Sr₃SiS [No. 156], at 4 GPa by r2SCAN meta-GGA → V/N 29 A^3/atom
CaMgAsI [No. 25], +1% biaxial strain in the (001) plane by LAK → calculated bandgap energy 1.7 eV
InSc₃O₆ [No. 8] by SevenNet-l3i5 (machine-learned potential) → frequency of the lowest Γ-point optical mode (negative values denote imaginary frequencies) 65.02 1/cm
In₃AlP₄ [No. 160], +2% biaxial strain in the (0001) plane by GFN1-xTB (tight binding) → E_strain 7.513 meV atom⁻¹, avg. in-plane stress (+ = tension) 2.340 GPa
Li₂CuBr₃ [No. 164] by DFT (PBEsol) → frequency of the lowest Γ-point optical mode (negative values denote imaginary frequencies) 40.39 1/cm, mean electronic dielectric constant ε_∞ 4.566, orientationally averaged refractive index in the long-wavelength limit 2.137, linear birefringence (e-ray index minus o-ray index) -0.085
RhSi (rhodium silicide) [No. 14], -1.2% uniaxial strain along [001] by PET-OMAD-S (machine-learned potential) → E_strain 1.146 meV atom⁻¹, stress along the uniaxial loading direction (positive for tension) -2.378 GPa
Cs₂SiF₆ (cesium fluorosilicate) [No. 225] by DFT (PBE) → formation energy per atom -3.2 eV atom⁻¹ [experiment: formation enthalpy = -2801 kJ/mol (298 K)]
paraelectric hexagonal YMnO3 [P63/mmc], spins alternating (0001) planes by DFT (PBEsol) → highest spin magnetic moment among all atomic sites 3.623 μB, energy referenced to the solution from a ferromagnetic initial guess -2.36 meV per Mn atom [experiment: YMnO3 (hexagonal YMnO3 type, P63cm): ordered moment = 3.5 μB (for Mn, neutron diffraction)]
cadmoselite (cadmium selenide), -1.6% biaxial strain in the (11-20) plane by DFT (PBE) → V/N 29 A^3/atom [experiment: unstrained CdSe (P63mc): volume = 28.05 Å³/atom (diffraction)]
Al₄P₂AsSb [No. 25], -2% biaxial strain in the (010) plane by r2SCAN meta-GGA (remark: doubtful) → direction-averaged hole mass m_h (harmonic mean) 0.362 m_e
TiSiN [No. 109], -0.8% biaxial strain in the (001) plane by r2SCAN meta-GGA (remark: doubtful) → V/N 11 A^3/atom
MgPbHfTiO₆ [No. 38], at 6 GPa by DFT (PBEsol) → conduction-band effective mass 0.86 m_e
Ga₂AlP₃ [No. 36], Cmc21 order with 44% unlike pairs by HSE06@PBE → calculated bandgap energy 2.3 eV
Ca₂ZnN₂ [No. 139] by r2SCAN meta-GGA → frequency of the lowest Γ-point optical mode (negative values denote imaginary frequencies) 162.7 1/cm, mean electronic dielectric constant ε_∞ 5.732, orientationally averaged refractive index in the long-wavelength limit 2.394
ScInN₂ [No. 65] by DFT (PBEsol) (remark: doubtful) → mean electronic dielectric constant ε_∞ 9.565, orientationally averaged refractive index in the long-wavelength limit 3.093
Ga₃Al₃N₅P [No. 156] by DFT (PBE) → a-axis length 3.266 Å, length of lattice vector c 16.19 Å, D_calc 4.342 g cm⁻³, average nearest-neighbour interatomic distance 1.975 Å
AlInO₃ [No. 161] by DFT-LDA → calculated direct band gap 2.602 eV
Li4AgF5 [C2/m], -0.75% biaxial strain in the (001) plane by DFT (PBEsol) → a-axis length 9.488 Å, unit-cell edge length b 2.812 Å, length of lattice vector c 8.042 Å, D_calc 3.962 g cm⁻³, average nearest-neighbour interatomic distance 1.987 Å, shortest Li–X distance (X in the first shell) 1.909 Å
PdNi [No. 164] by DFT (PBEsol) → a-axis length 2.646 Å, length of lattice vector c 8.402 Å, D_calc 10.76 g cm⁻³, average nearest-neighbour interatomic distance 2.499 Å
C15 ZrV₂ [No. 227], -1% biaxial strain in the (110) plane by SevenNet-l3i5 (machine-learned potential) → E_strain 0.235 meV atom⁻¹, avg. in-plane stress (+ = tension) -0.280 GPa
Sn₂GeTe₃ [No. 164], -1.2% uniaxial strain along [1-100] by DFT-LDA → V/N 28 A^3/atom
wurtzite indium phosphide by HSE06 hybrid DFT → calculated bandgap energy 1.3 eV [experiment: InP (P63mc): band gap = 1.42 eV (nanostructure, 300 K, photoluminescence)]
MgAuGa [No. 189], +2% biaxial strain in the (11-20) plane, other dimensions held by DFT-LDA → near-Fermi-level density of states (DOS, window half-width ≈ 0.2 eV) 0.314 states/eV per atom
c-boron phosphide, +2.4% biaxial strain in the (110) plane by GW (G0W0@PBE) → calculated bandgap energy 1.8 eV [experiment: unstrained BP (zinc blende, F-43m): band gap = 2.0 eV]